With HSE06@PBE, we obtain for beta-Ga2Se3 (Cc) a calculated smallest direct gap of 1.803 eV. In the lab, it shows a band gap of 1.98 eV (β, 300 K, electrical).
With HSE03, we obtain for a (100)-oriented surface of Al6As2P3Sb (C2) (18.0 Å film) an ionization energy of 5.62 eV.
With PBEsol, we obtain for cadmium replacing lithium (CdLi) (10-fold site) in AlAs2AuLi2 (R3m) (12.5% Cd) (remark: doubtful) a lattice constant c of 20.77 Å.
With PBEsol, we obtain for a film with its surfaces parallel to the (0001) planes of Si3N4 (silicon nitride) (about 7 Å thick, with As for the outermost N) a calculated smallest direct gap of 1.266 eV.
With LDA, we obtain for a 2D form of ReS4W (Cm) (1 layer) a density of states within about 0.2 eV of the Fermi level of 0.487 states/eV per atom.
Calculations on a neutral sulfur antisite on the tungsten site (SW) (site 1 of 2) in MoS8SnW2 (P3m1) (36-atom cell) with r2SCAN yield a density of states within about 0.4 eV of the Fermi level of 0.113 states/eV per atom.
With PBEsol, we obtain for a neutral hydrogen interstitial defect (H_i) in Pb3Y5 (P6_3/mcm) (32-atom cell) a density of states within about 0.4 eV of the Fermi level of 0.657 states/eV per atom.
Calculations on a (100)-oriented surface of ZrGeO4 (zirconium germanate) (I-4m2) (7.7 Å film) with PBE yield a surface energy of 0.77 J/m².
With PET-OMat-S (machine-learned potential), we obtain for ordered Sn0.0625Ge0.0625Si0.875 (Cm) a volume of 21.4 Å³ per atom.
Calculations on a (010)-oriented surface of PbS2Sn (Amm2) (6.1 Å film) with HSE06@PBE yield an electron affinity of 3.79 eV.
With PBEsol, we obtain for the (111) surface of W (Im-3m) (10.9 Å film) a work function of 4.23 eV. As measured, it has a work function of 4.35 eV (single crystal, (111) face).
Calculations on a (001)-oriented surface of rock-salt scandium phosphide (10.6 Å film) with r2SCAN yield a density of states within about 0.2 eV of the Fermi level of 0.079 states/eV per atom.
With PBEsol, we obtain for a (110)-oriented surface of ordered Hf0.5Zr0.5O2 (I4_1/a) (5.4 Å film) a surface energy of 1.77 J/m².
With PBE, we obtain for a (100)-oriented surface of CrGeTe2 (Pnnm) (6.8 Å film) a mean distance to the nearest neighbour of 2.739 Å, a distance between the film's outermost nuclei of 6.333 Å and a shortest distance between two atoms of 2.724 Å.
Calculations on the (010) surface of ZrTi3N4 (C2/m) (7.6 Å film) with PBE yield a density of states within about 0.2 eV of the Fermi level of 0.507 states/eV per atom.
Calculations on Al2InO6Sc (R3) with PBEsol yield a volume of 10.0 Å³ per atom.
Calculations on arsenic replacing selenium (AsSe) (3-fold site) in rhombohedral bismuth selenide (R-3m) (4.76% As) with r2SCAN+rVV10 (remark: doubtful: the moment doesn't fit the electron count, so bands are partly filled on this k-mesh) yield a calculated widest gap near the Fermi level of 0.236 eV and a calculated gap between filled and empty levels of 0.000 eV. In the lab, undoped Bi2Se3 (rhombohedral, R-3m) shows a band gap of 0.3 eV (single crystal).
Calculations on AlAs6Ga3In2 (Cm) with MACE-MPA-0 (machine-learned potential) yield a volume of 25.6 Å³ per atom.
With PET-MAD-S 1.6 (machine-learned potential), we obtain for Pd4Sb4Te3Se (R3) a bulk modulus of 74 GPa.
Calculations on Bi3SSbSe2Te3 (Cm) with PET-MAD-S 1.6+D3(BJ) (machine-learned potential) yield a bulk modulus of 32 GPa.
With LDA, we obtain for a (100)-oriented surface of GeHfNiSi (Pmn2_1) (3.9 Å film) (remark: doubtful) a density of states within about 0.2 eV of the Fermi level of 0.405 states/eV per atom.
With PBEsol, we obtain for Co6TaTi (P4/mmm) a density of states within about 0.4 eV of the Fermi level of 1.198 states/eV per atom.
With mBJ, we obtain for Al4PAs2Sb (R3m) a calculated widest gap near the Fermi level of 1.083 eV and a calculated gap between filled and empty levels of 1.083 eV.
Calculations on a (010)-oriented surface of NiPtSi2 (Pmc2_1) (5.9 Å film) with LDA (remark: doubtful) yield a density of states at the Fermi level of 0.869 states/eV per atom.
With PET-OMat-S (machine-learned potential), we obtain for the (111) surface of AgCo3 (Pm-3m) (6.4 Å film) a surface energy of 1.45 J/m².
Calculations on Hf2S4Te2Zr (C2/m) with r2SCAN+D3(BJ) yield a lattice constant a of 6.487 Å, a lattice constant b of 11.26 Å, a lattice constant c of 6.502 Å, a density of 5.849 g/cm³, a mean distance to the nearest neighbour of 2.611 Å and a β of the conventional cell of 96.01 °.
Calculations on GaInO3 (R-3) with PBEsol yield a volume of 11.2 Å³ per atom. In experiments on GaInO3 (P63/mmc), the volume is 11.42 Å³/atom (diffraction).
Calculations on manganese replacing silver (MnAg) in 3R-AgO2Rh (25% Mn) with PBEsol+U (remark: doubtful: the moment doesn't fit the electron count, so bands are partly filled on this k-mesh) yield a net spin moment of the cell of 4.509 μB and a largest spin moment on one atom of 4.187 μB.
With LDA, we obtain for lead replacing gallium (PbGa) (next to 2 P and 2 Sb) in AlGa2P2Sb (Imm2) (under -2.25% of biaxial strain in the (001) plane ({001} on the underlying tetragonal axes), 1 in 10) (remark: doubtful: it includes the strain energy of another functional's geometry) a substitution energy of 1.86 eV.
Calculations on a neutral indium antisite on the aluminum site (InAl) in AlGa2InP4 (Cm) (32-atom cell, from the pure elements) with PBEsol yield a formation energy of 0.91 eV.
With PBE, we obtain for a film with its surfaces parallel to the (11-20) planes of BiSb (bismuth antimonide) (about 9 Å thick) an electron affinity of 4.21 eV.
With HSE06@PBE, we obtain for a 2D form of α-germanium selenide (Pnma) (4 layers) a calculated band gap of 1.26 eV. As measured, GeSe (Pnma) has a band gap of 1.26 eV (nanostructure, 4 layers, diffuse reflectance).